[PET-OMat-S+D3(BJ) (machine-learned potential)] HfZrSe₄I₄ [P1]: cell volume per atom = 30.7 Å3/atom
[PET-OMat-S (machine-learned potential)] Ni₅Si [Cmmm]: cell volume per atom = 10.7 Å3/atom
[HSE06 hybrid DFT] FrNa2SbS4 [I-42m]: cell volume per atom = 31.2 Å3/atom
[vdW-DF3-opt2] Y₅FeTe₄ [I4/m]: cell volume per atom = 27.8 Å3/atom
[HSE06 hybrid DFT] Cs3Ag3As2 [R-3m]: cell volume per atom = 34.3 Å3/atom
[PET-OMat-S (machine-learned potential)] MgV2Se4 [C2/m]: cell volume per atom = 19.5 Å3/atom
[DFT-LDA] Y₂GaSnGe [Cm]: cell volume per atom = 22.3 Å3/atom
[r2SCAN meta-GGA] CrIr₄ [I4/m]: cell volume per atom = 13.7 Å3/atom
[r2SCAN meta-GGA] Y₂LuAu₅ [Amm2]: cell volume per atom = 21.8 Å3/atom
[MACE-MPA-0 (machine-learned potential)] PbAl₂SnO₆ [Amm2]: cell volume per atom = 11.6 Å3/atom
[vdW-DF-cx] RbLi₂Br₂Cl [Imm2]: cell volume per atom = 26.4 Å3/atom
[HSE06 hybrid DFT] Sr₂MgSb₂ [Cmc2₁]: cell volume per atom = 34.2 Å3/atom
[DFT (PBEsol)] Cs₂ZrCl₄Br₂ [C2/m]: cell volume per atom = 31.8 Å3/atom
[r2SCAN+SOC] TiNb₂Si₆ [C222]: cell volume per atom = 14.4 Å3/atom
[r2SCAN meta-GGA] Cd₂ZnS₃ [Cm]: cell volume per atom = 23.3 Å3/atom
[DFT (PBEsol)] Mg5Rh4Ga2 [P-1]: cell volume per atom = 16.0 Å3/atom
[OFR2] LiO [P-6m2]: cell volume per atom = 8.1 Å3/atom [measured: LiO (P63/mmc): volume 8.47 Å³/atom (diffraction)]
[MACE-MPA-0 (machine-learned potential)] TaMoRuCo5 [Amm2]: cell volume per atom = 12.3 Å3/atom
[DFT (PBEsol)] Ca3MgMo4O16 [C2]: cell volume per atom = 12.2 Å3/atom
[MACE-MPA-0 (machine-learned potential)] Y₄CoPd [C2/c]: cell volume per atom = 25.4 Å3/atom
[HSE06 hybrid DFT] cubic LaAlO3 [Pm-3m]: cell volume per atom = 10.8 Å3/atom [measured: volume 11.11 Å³/atom (diffraction)]
[PET-OMat-S (machine-learned potential)] Ir₄Rh₅ [I4/mmm]: cell volume per atom = 14.2 Å3/atom
[DFT (PBEsol)] CdZnS2 [I-42d]: cell volume per atom = 21.8 Å3/atom
[DFT (PBEsol)] BaLaGe2 [Cmcm]: cell volume per atom = 28.9 Å3/atom